Calculated properties

SnIn2Al2O8 (space group No. 12) by PBEsol+D3 → theoretical bandgap energy 2.14 eV
BaCuSn (space group P4/nmm) by HISS+SOC → DOS within ~0.2 eV of EF 0.506 states/eV per atom
Sc2LaNC2 (space group No. 164), using the LaSc2NO2 cell parameters by PBEsol → lowest zone-center optical phonon frequency (negative if imaginary) 110.9 cm⁻¹
CaLaIrZn (space group Amm2) by HSE06 → theoretical bandgap energy 0.00 eV
Al3Rh2Ru (space group No. 123) by PET-OMAD-S (machine-learned potential) → c44 112.9 GPa, polycrystalline Poisson's ratio ν (Hill average) 0.264, polycrystalline longitudinal sound velocity 6.436 km s⁻¹, polycrystalline shear wave velocity 3.643 km s⁻¹, Debye temperature derived from elastic moduli 511.7 K
InAg2Ca (space group No. 225), pressure: 4.5 GPa by HSE06 → DOS within ~0.2 eV of EF 0.360 states/eV per atom, mean Fermi speed 9.287 10⁵ m/s
MoErRa2O6 (space group No. 225) by r²SCAN (remark: doubtful: the cell isn't fully relaxed) → magnetization M 0.20 μB/atom
beta-AgMgSb (space group No. 129), (100)-plane biaxial strain: +2.25% by r²SCAN (remark: without LO-TO splitting) → top zone-centre optical mode 188 cm⁻¹
SrLa2Se3 (space group P-3m1) by PBEsol → lowest zone-center optical phonon frequency (negative if imaginary) 86.61 cm⁻¹, phonon-induced electrical resistivity parallel to the basal plane at 300 K 28.72 μΩ cm, phonon-limited resistivity along the c axis at 300 K 77.72 μΩ cm, e-ph coupling constant 0.275, electron MFP at 300 K 7.572 nm
Pb2AlNbO6 (space group Pmm2) by HSE12 → theoretical bandgap energy 3.26 eV
Mo3Rh2Ni (space group P-6m2) by OFR2 → theoretical bandgap energy 0.00 eV
ZnCs2Si (space group No. 63) by PBEsol → formation energy per atom -0.02 eV atom⁻¹
GaCuSe2 (space group No. 156) by PBEsol (remark: metallic, and in good metals electrons carry most of the heat; the lattice part leaves out scattering by electrons, so may be too high) → lowest zone-center optical phonon frequency (negative if imaginary) 43.27 cm⁻¹, direction-averaged lattice contribution to the thermal conductivity at 300 K 5.265 W/(m K), κ_lat ⊥ c at 300 K 5.819 W/(m K), phonon thermal conductivity along the c-axis at 300 K 4.157 W/(m K), isotropic average of the lattice thermal conductivity tensor at 300 K in the absence of isotopic disorder 5.326 W/(m K)
TiTaNbIr (space group F-43m) by WC → DOS within ~0.2 eV of EF 0.747 states/eV per atom, mean Fermi speed 3.681 10⁵ m/s
CuTiHf (space group No. 123) by r2SCAN+rVV10 → formation energy per atom -0.12 eV atom⁻¹
L12 Rh3V by vdW-DF-C09 → atomic volume 13.4 Å^3/atom; vs measured: volume = 13.66 Å³/atom (diffraction)